formula	symmetry	system	theory	result	experiment
Co1 Mo1 Si1	P4/nmm, tetragonal	-	LDA	electronic density of states near the Fermi level (within about 0.2 eV) 0.644 states/eV per atom	-
Ga2 La1	P6/mmm, hexagonal	-2.4% isotropic strain within the (112̄0) plane	PBEsol	electronic density of states near the Fermi level (within about 0.2 eV) 0.609 states/eV per atom; average Fermi velocity 4.331 10⁵ m/s; strain energy 13.83 meV atom⁻¹; average in-plane normal stress (+ tensile, − compressive) -4.043 GPa	-
VBSe	R-3m	on the lattice of NbBSe	HSEsol	electronic density of states near the Fermi level (within about 0.2 eV) 0.194 states/eV per atom	-
gamma′-Ni₃Al	-	uniaxial [111] strain of +1.6%	vdW-DF2	electronic density of states near the Fermi level (within about 0.2 eV) 0.964 states/eV per atom; average Fermi velocity 2.301 10⁵ m/s; spin polarization P close to the Fermi level -44.83 %; max. atomic spin moment ms 0.244 μB; strain energy 2.218 meV atom⁻¹; stress along the uniaxial loading direction (positive for tension) 3.672 GPa	unstrained Ni3Al (cubic Cu3Au type (L1_2), Pm-3m): ordered moment 0.075 μB (for Ni, magnetisation)
Rh4NiAl5	P4/mmm	on the lattice of Co4NiAl5	vdW-DF-C09	electronic density of states near the Fermi level (within about 0.2 eV) 0.326 states/eV per atom	-
Cu2 Nb1 Ta3 W2	Pmm2, orthorhombic	-	LDA	electronic density of states near the Fermi level (within about 0.2 eV) 0.861 states/eV per atom	-
Bi2 La2 Ni1 Pd1	P6̄m2, hexagonal	-	HSE06	electronic density of states near the Fermi level (within about 0.2 eV) 0.383 states/eV per atom; Voigt–Reuss–Hill shear modulus 29.59 GPa; VRH Young's modulus 78.71 GPa; elastic modulus C11 135.3 GPa; elastic modulus C12 93.61 GPa; elastic modulus C13 42.99 GPa	-
S4 Se2 Sn2 Ti1	C2/m, monoclinic	-	PBEsol	electronic density of states near the Fermi level (within about 0.2 eV) 0.200 states/eV per atom	-
Al1 Cu1 Ni2	P2/m, monoclinic	-	LAK	electronic density of states near the Fermi level (within about 0.2 eV) 0.687 states/eV per atom	-
Cu4 In1 Mg3	I4/mmm, tetragonal	-	HSE06	electronic density of states near the Fermi level (within about 0.2 eV) 0.196 states/eV per atom	-
Ir1 Rh1 Ru4 Si2	P4̄m2, tetragonal	in the Fe₄IrRhSi₂ lattice	HSE06	electronic density of states near the Fermi level (within about 0.2 eV) 0.439 states/eV per atom; spin polarization P close to the Fermi level -11.48 %; max. atomic spin moment ms 2.023 μB	-
Au5 Co4	I4/mmm, tetragonal	-	PBEsol	electronic density of states near the Fermi level (within about 0.2 eV) 1.205 states/eV per atom; max. atomic spin moment ms 1.819 μB	-
Bi1 N2 U2	I4/mmm, tetragonal	under biaxial strain of +2.4% in the (001) plane, other dimensions fixed	WC	electronic density of states near the Fermi level (within about 0.2 eV) 1.784 states/eV per atom; spin polarization P close to the Fermi level 95.32 %; max. atomic spin moment ms 1.407 μB	-
BaPtIrGa2	I-4m2	-	LDA	electronic density of states near the Fermi level (within about 0.2 eV) 0.392 states/eV per atom	-
C2 Hf3 N2 Nb1	R3m, rhombohedral	-	SCAN+rVV10	electronic density of states near the Fermi level (within about 0.2 eV) 0.271 states/eV per atom	-
Sb4 Sr1 Zn4	I4/m, tetragonal	-	GAM	electronic density of states near the Fermi level (within about 0.2 eV) 0.403 states/eV per atom	-